First-principles data

* HgCs2GeSe4 (I-42m), -3.6% strain along the [110] axis, no transverse cell relaxation: DFT-LDA energy relative to the unstrained cell 4.577 meV/atom, uniaxial stress, positive in tension -1.348 GPa
* Sn2Ca3SrO8 (Pm): HSE06 hybrid DFT volume 13.5 Å³/atom
* La2YCuO6 (P2/m): MS-PBEl (remark: doubtful: the cell and its end members may not have kept one structure) energy of mixing from La3CuO6 and Y3CuO6 in the P2/m structure 31.36 meV/atom
* LiNbO3-type magnesium metasilicate: GGA-PBEsol volume 8.4 Å³/atom [experiment: MgSiO3 (Pbca): volume 10.41 Å³/atom (diffraction)]
* NbAsS (Immm), -3% uniaxial strain along [001]: GGA-PBEsol lattice constant a 3.522 Å, lattice constant b 4.992 Å, lattice constant c 11.51 Å, density 6.563 g/cm³, mean distance to the nearest neighbour 2.510 Å, shortest distance from S to its first shell of neighbours 2.536 Å
* InHf2S (R3m): PET-MAD-S 1.6 (machine-learned potential) bulk modulus 122 GPa
* FeInCaF6 (P312): GGA-PBEsol bulk modulus 29 GPa
* Au3Ir (Pm-3m): SevenNet-0 (machine-learned potential) (remark: without LO-TO splitting) highest zone-center phonon 117 cm-1